First-principles data

When Al3CuNiPt in P3m1 (+1.2% uniaxial deformation along [1-100]) is calculated with EAM (force field), the volume is 14 Å³/atom.
We ran r²SCAN+D3(BJ)-ATM on F6FrOs in R-3m (ε_biax = -2% in the (10-10) plane) and found that its volume is 19 Å³/atom.
We ran DFT (PBEsol) on AgCuNiSnTe4 in I-4 and found that its volume is 28 Å³/atom.
When Al2GaP3 in Imm2 (ε_biax = +2% in the (001) plane) is calculated with DFT (PBEsol), the volume is 21 Å³/atom.
We ran PET-OMAD-S (machine-learned potential) on Hg2Pb3Se2Te3 in R3m and found that its volume is 29 Å³/atom.
We ran vdW-DF2 on As3Sr in C2/m and found that its volume is 29 Å³/atom.
Experiment gives O4SeSr (P21/c) a volume of 14.52 Å³/atom (diffraction). We ran PET-OMAD-S (machine-learned potential) on O4SeSr in I41/amd and found that its volume is 15 Å³/atom.
We ran PET-MAD-S 1.6 (machine-learned potential) on Sn2Ge5Si in R3m and found that its volume is 25 Å³/atom.